formula	symmetry	method	formation energy [eV per atom]	experimental value
Mo2O26W4Y5	P-1	r2SCAN+U	-2.7	-
Y7As3Se6	P-31m	r2SCAN	-2.0	-
O4SnZr	P2/c	r2SCAN	-2.8	-
L10 CoPt	P4/mmm	r2SCAN	-0.1	-
B16MgN16	P2/m	r2SCAN	-1.3	-
LiBa24Sb6I29	Cm	HSEsol	-1.8	-
AgHgTh4	I422	r2SCAN+rVV10	-0.1	-
SrNiO3 (strontium nickelate)	C2/m	r2SCAN+U	-1.8	-
WMoGa2B2	Pmmn	r2SCAN	-0.2	-
IMoNbTe3	C2/m	r2SCAN+rVV10	-0.4	-
In2Se3 (diindium triselenide)	I41/amd	r2SCAN+rVV10	-0.7	In2Se3 (R3m): formation enthalpy = -275.8 kJ/mol (recommended value from an assessment of experiments)
CsAgTe	P-1	r2SCAN+rVV10	-0.7	-
Tl2ZrO3	Pnma	r2SCAN	-2.2	-
NiSeO4	Cmcm	r2SCAN+rVV10	-0.9	-
CuLa2N2O2Sr2	I4/mmm	r2SCAN	-1.9	-
Al3CuO6	R3	r2SCAN	-2.6	-
RbCaAu2As2	P-3m1	r2SCAN	-0.7	-
BeMgTe2	I-42d	r2SCAN+rVV10	-0.7	-
BaSrTi2O6 (BST 50/50)	I4mm	r2SCAN	-3.4	-
TaN (tantalum mononitride)	P63/mmc	PBEsol	-1.3	TaN (hexagonal): formation enthalpy = -251 kJ/mol (298 K)
AgAl2AsS2	Cmc21	r2SCAN	-0.8	-
AuTe2Tl	P4/mbm	HSE06	-0.2	-
SrCa3Ti4O12	Pm	r2SCAN	-3.4	-
In6MoO12	R-3	r2SCAN	-1.9	-